TiNiAsO₆ [P3̄1c]; r2SCAN+U; volume per atom: 10 Å³/atom
Hg2SiF6 [P-1]; r2SCAN+rVV10; volume per atom: 14 Å³/atom
HgGeF₅ [P1̄]; r2SCAN+rVV10; volume per atom: 15 Å³/atom
VCeO₄F [C2/m]; r2SCAN; volume per atom: 16 Å³/atom
UCa₂S₄ [Pbam]; r2SCAN; volume per atom: 25 Å³/atom
Mg6ZnMnO8 [P4/mmm]; r2SCAN+U; volume per atom: 10 Å³/atom
GaSc₃O₆ [R3̄]; r2SCAN; volume per atom: 11 Å³/atom
BiYbCa₂Na₃Sb₂ [Amm2]; r2SCAN+rVV10; volume per atom: 29 Å³/atom
Au₇Ca₃Si₂ [P2/m]; r2SCAN; volume per atom: 21 Å³/atom
V₂O₃F [Cmcm]; r2SCAN+U; volume per atom: 11 Å³/atom
Bi₃Ni₃TaMg₂ [Cc]; r2SCAN; volume per atom: 19 Å³/atom
MnCaGe₂ [P2₁/m]; r2SCAN; volume per atom: 20 Å³/atom
YNb2O5N [P1]; r2SCAN; volume per atom: 12 Å³/atom
SnBa₂OF₆ [Cc]; r2SCAN; volume per atom: 16 Å³/atom
LaCuGa [Pnma]; r2SCAN; volume per atom: 21 Å³/atom
TaBiBaO₆ [P3̄1c]; r2SCAN; volume per atom: 17 Å³/atom
RaCoPoO6 [C2]; r2SCAN+U; volume per atom: 16 Å³/atom
C12H2AgCl2N4 [P2/c]; r2SCAN+rVV10; volume per atom: 13 Å³/atom [lab value: volume 12.97 Å³/atom (110 K, diffraction)]
CrHf₂B₆ [P6/mmm]; r2SCAN; volume per atom: 9 Å³/atom
TaZn₂LaBa₂O₈ [P4/mmm]; r2SCAN; volume per atom: 14 Å³/atom
Mo₂WNbB₄ [Amm2]; r2SCAN; volume per atom: 11 Å³/atom
Cd₃Dy [Cmcm]; r2SCAN; volume per atom: 23 Å³/atom
Zn₃Ir₂Sr₃ [Cmcm]; r2SCAN; volume per atom: 24 Å³/atom
Bi₂CdEu [I4/mmm]; r2SCAN+rVV10; volume per atom: 29 Å³/atom